| formula | symmetry | functional | result | measured |
|---|---|---|---|---|
| Sn2Na6Se7 | C2/c, No. 15 | r²SCAN+rVV10 | volume 27 Å³/atom | volume 28.09 Å³/atom (diffraction) |
| VP3O9 | P212121 | r²SCAN+U | mean Bader basin volume (V) 8.0 Å³; mean Bader basin volume (P) 2.8 Å³; mean Bader basin volume (O) 15.8 Å³ | - |
| HgFe2Br8 | C2/m | HSE06 hybrid DFT | theoretical band gap 2.4 eV | - |
| Ta3Nb4Ru | P4/mmm | r2SCAN meta-GGA | colour CIELAB (L*) 82; colour CIELAB (a*) 1; colour CIELAB (b*) 7; colour CIELAB (C*) 7 | - |
| sulphotsumoite (Bi3Te2S) | - | r²SCAN+rVV10 | permittivity at 633 nm (ε1) 27; permittivity at 633 nm (ε2) 22 | - |
| InZnCu4 | F-43m, No. 216 | r2SCAN meta-GGA | permittivity at 633 nm (ε1) -14; permittivity at 633 nm (ε2) 17 | - |
| GaAu2Ca8 | Cm, No. 8 | r2SCAN meta-GGA | states at the Fermi level 0.56 per eV per atom | - |
| Bi2Y | I4/mcm, No. 140 | r²SCAN+rVV10 | wavelength (dip in reflectance) 560 nm; reflectance (dip in reflectance) 50 % | - |